Calculations on La2TaNbO8 [P2] with DFT (PBEsol) yield a computed direct band gap of 3.708 eV.
With r2SCAN meta-GGA, we obtain for the hafnium tantalum niobium oxide HfTa<sub>2</sub>NbO<sub>8</sub> [#44] (+1.6% biaxial strain in the (100) plane, other dimensions held) a density of states within about 0.4 eV of the Fermi energy of 0.299 states/eV per atom, a strain energy of 10.94 meV per atom and a mean in-plane normal stress in the tension-positive convention of 9.137 GPa.
Calculations on the gold silicide Au<sub>2</sub>Si [#194] with DFT (PBEsol) yield a mass density of 14.03 g/cc, a mean nearest-neighbour (NN) spacing of 2.684 angstrom, a lattice parameter along the a axis of 4.455 angstrom, a lattice parameter c of 5.814 angstrom and an average nearest-neighbor distance at the 11-coordinate Si site of 2.841 angstrom.
With r2SCAN meta-GGA, we obtain for Pt<sub>2</sub>Ni<sub>3</sub>Ge<sub>2</sub>Si<sub>3</sub> [#156] (at 6 GPa) a volume per atom of 14.5 Å3/atom.
Calculations on LaBi<sub>2</sub> intermetallic [#64] with DFT (PBE) yield a density of states within about 0.4 eV of the Fermi energy of 0.430 states/eV per atom.
With DFT (PBEsol), we obtain for LaYCF [#160] an electronic density of states at the Fermi level N(E<sub>F</sub>) of 0.390 states/eV per atom and a mean magnitude of the group velocity on the Fermi surface of 4.917 10⁵ m/s.
Calculations on a two-dimensional (2D) nanosheet of ScTeCl (+3% biaxial strain in its plane) with PET-MAD-S 1.6 (machine-learned potential) yield a lowest optical-branch frequency at the BZ center (negative for an imaginary mode) of 115.2 cm^-1.
Measurements on unstrained Na2CuF4 (P21/c) find a volume of 12.26 Å³/atom (diffraction). With DFT (PBEsol), we obtain for Na2CuF4 [P21/c] (+1.5% biaxial strain in the (100) plane) a volume per atom of 12.4 Å3/atom.
Calculations on KAsCO [#160] with DFT (PBEsol) yield a lowest optical-branch frequency at the BZ center (negative for an imaginary mode) of 47.22 cm^-1, a direction-averaged optical dielectric constant of 2.893, a long-wavelength refractive index n<sub>∞</sub> averaged over polarisation directions of 1.701 and a birefringence (n<sub>e</sub> − n<sub>o</sub>) of 0.315.
Calculations on the calcium magnesium hydride CaMg<sub>3</sub>H<sub>8</sub> [#71] (at 1.5 GPa) with DFT (PBEsol) yield a m<sub>h</sub>* (harmonic average over directions) of 0.792 m_e.
Calculations on MgSiAs<sub>2</sub> [#33] with WC (remark: doubtful: it includes the strain energy of another functional's geometry) yield a formation energy per atom of -0.29 eV per atom.
Calculations on Ga<sub>3</sub>Al<sub>3</sub>As<sub>2</sub>Sb<sub>4</sub> [#8] with PW91 yield a m<sub>h</sub>* (harmonic average over directions) of 0.131 m_e.
When W0.5Mo0.5S2 (alloy, P63/mmc) is measured, the smallest direct gap is 1.85 eV (photoluminescence). Calculations on ordered W<sub>0.5</sub>Mo<sub>0.5</sub>S<sub>2</sub> [#187] with DFT-LDA yield a computed direct band gap of 1.498 eV.
Calculations on NbW<sub>3</sub>S<sub>7</sub>Se [#156] with PBE+D3(BJ) yield a formation energy per atom of -0.96 eV per atom.
As measured, unstrained BAsO4 (I-4) has a = 4.466, c = 6.814 Å (diffraction) and a density of 3.642 g/cm³. With DFT (PBEsol), we obtain for cristobalite-type BAsO<sub>4</sub> [#82] (-1.5% biaxial strain in the (001) plane) a lattice parameter along the a axis of 4.454 angstrom, a lattice parameter c of 6.901 angstrom, a mass density of 3.632 g/cc, a mean nearest-neighbour (NN) spacing of 1.514 angstrom, a d<sub>min</sub>(B–first shell) of 1.472 angstrom and a longest B–X distance (X = first-shell neighbor) of 1.472 angstrom.
With DFT (PBEsol), we obtain for monoclinic Cd<sub>3</sub>TeO<sub>6</sub> (+3% biaxial strain in the (010) plane, other dimensions held) a strain energy of 17.56 meV per atom and a mean in-plane normal stress in the tension-positive convention of 7.173 GPa.